First-principles data

When NbSiC2 in P3m1 is calculated with r2SCAN, the atomic volume is 12.3 A^3/atom. We ran rev-vdW-DF2 on InGa5Te3Se3 in No. 8 and found that its atomic volume is 28.7 A^3/atom. When FeCoPtNi in No. 10 is calculated with PBEsol, the atomic volume is 12.0 A^3/atom. We ran PBEsol on CaZnSi in No. 194 (-1.5% (0001) biaxial strain) and found that its atomic volume is 20.2 A^3/atom. When Ge2SnS2Te in P-3m1 is calculated with r2SCAN, the atomic volume is 23.5 A^3/atom. When Fe2Pd12ZnHg in No. 139 (spin polarization neglected) is calculated with PBEsol, the atomic volume is 14.3 A^3/atom. When orthorhombic MnCoSi in No. 62 (uniaxial strain ∥ [010]: -2%) is calculated with MACE-MPA-0 (machine-learned potential), the atomic volume is 11.9 A^3/atom. In the lab, unstrained MnCoSi (Pnma) shows a volume of 12.34 Å³/atom (diffraction). We ran PBEsol on β-MoSi2 in P6222 (-1.5% uniaxial strain along [11-20]) and found that its atomic volume is 13.1 A^3/atom. Experiment gives unstrained MoSi2 (I4/mmm) a volume of 13.42 Å³/atom (diffraction). When In5SbTe9 in P31m is calculated with rev-vdW-DF2, the atomic volume is 31.8 A^3/atom. We ran SevenNet-0 (machine-learned potential) on Mn4FeNi3 in No. 47 (uniaxial strain ∥ [010]: +2%) and found that its atomic volume is 12.2 A^3/atom. When Hg4CdSe4Te in No. 44 is calculated with Stillinger-Weber (force field), the atomic volume is 29.2 A^3/atom. When LaCu3P2 in P-3m1 is calculated with r2SCAN, the atomic volume is 16.0 A^3/atom. When Y3P2Bi in No. 164 (at 1 GPa) is calculated with r2SCAN, the atomic volume is 25.1 A^3/atom. When NbAs in No. 109 is calculated with r2SCAN, the atomic volume is 17.6 A^3/atom. In experiments on it, the volume is 17.39 Å³/atom (diffraction). When Nb5S2 in No. 139 is calculated with vdW-DF3-opt1, the atomic volume is 16.8 A^3/atom. We ran MS1 on Cu8Sn in I4/mmm and found that its atomic volume is 12.4 A^3/atom.